Simulation summary

r2SCAN+rVV10 run on Hf3Sc5N8 (R-3m) finished: bulk modulus B_0 = 241 GPa
DFT-r2SCAN run on Al2Ti5C3 MAX phase(0001) (remark: on the Al side of (0001), next to Al) finished: DFT-r2SCAN energy of side-by-side H2O dissociation products = -1.40 eV
the study of adsorption in HSE06 (starting from r2SCAN's structures) run on BaLa2ZnS5 (I4/mcm), (112) surface finished: CO adsorption energy (HSE06) = -0.35 eV
r2SCAN+rVV10 run on HfSiSe (P4/nmm) finished: volume per atom = 18 Å³ per atom; vs measured: volume 18.27 Å³/atom (diffraction)
DFT-HSE06 run on MoCa2O4 (Pbca) finished: E_form = -2.6 eV/atom
learned potential, on a structure that it relaxed and DFT didn't run on Ag3Ca3SiP2(10-11) (P-62m) finished: CO adsorption energy from a machine learning potential (structure relaxed with that potential, not DFT) = -0.98 eV
DFT-r2SCAN run on HfZn (Pm-3m), (211) surface finished: γ_surf = 2.0 J/m2
DFT-r2SCAN run on chalcopyrite ZnGeSb2 (I-42d), (101) surface finished: γ_surf = 0.6 J/m2
r2SCAN+rVV10 run on Bi24MoSb7Te48 (Cm) (remark: the magnetic order is undecided) finished: maximum atomic magnetic moment μ_max = 2.15 Bohr magnetons, J_s = 0.01 T, min(E_non-FM) − E_FM = 0.0 meV per magnetic atom
DFT-r2SCAN run on Cu2Y3(111) (Cmmm) finished: work function φ = 3.3 eV
DFT-r2SCAN run on Zn2MnU (P21/m) finished: volume per atom = 16 Å³ per atom
DFT-r2SCAN run on CuBaTe2 (P21/c) finished: mass per unit volume = 6.22 g/cm^3, decomposition energy (negative if stable) = 94 meV per atom, E_coh per atom = 3.63 eV/atom, DOS at the Fermi level = 0.09 per eV per atom
DFT-r2SCAN run on NiVB(210) (Pnma), NM calculation finished: γ_surf = 3.0 J/m2
DFT-r2SCAN run on Ag16Ge7O24C(101) (P1) finished: γ_surf = 0.7 J/m2
DFT-r2SCAN run on SnGa2MgN4 (Pmn21) finished: shear modulus = 85 GPa, E = 217 GPa
DFT-r2SCAN run on MnSc6Sb2(10-10) (P-62m) finished: γ_surf = 1.1 J/m2
the study of doping limits (r2SCAN, against HSE06's band edges) run on MgSiAsP (I212121) finished: n-type Fermi-level pinning position below the conduction band edge = -0.19 eV, p-type Fermi level limit above E_v = 0.21 eV
r2SCAN+rVV10 run on CdZn3Se4 (Pmn21) finished: theoretical E_g = 1.6 eV; vs measured: CdZn3Se4 (alloy, F-43m): band gap 2.46 eV (film, 15 K, photoluminescence)
DFT-r2SCAN run on GaInS3 (Cmc21) finished: volume per atom = 23 Å³ per atom
BEEF-vdW run on MoAl4 (Cm), compare: mixture finished: energy of formation ΔE_f at the BEEF-vdW level = -0.245 eV/atom, BEEF-vdW ensemble standard deviation of the formation energy = 0.050 eV/atom, ensemble error estimate for the energy with respect to the mixture of competing phases = 48 meV per atom, ensemble probability of stability against decomposition into its competing phases = 24 %
DFT-HSE06 run on MgPbO3 (R-3) finished: volume per atom = 12 Å³ per atom
r2SCAN+U run on YWO4 (Cmmm) finished: net spin moment = 0.0 Bohr magnetons per atom
RPBE run on Zn3Pd13(111) (Amm2) finished: carbon adsorption energy calculated with the RPBE functional = 2.235 eV, ΔE_ads(CH3) at the RPBE level = 0.92 eV, ΔE_C* − ΔE_CH3* from RPBE = 1.31 eV
the study of a defect (r2SCAN, against HSE06's band edges) run on Bi2TeO6 (Cmce), point defect Zn_Bi finished: defect formation energy E_f (E_F at midgap, most favorable chemical potentials) = 1.77 eV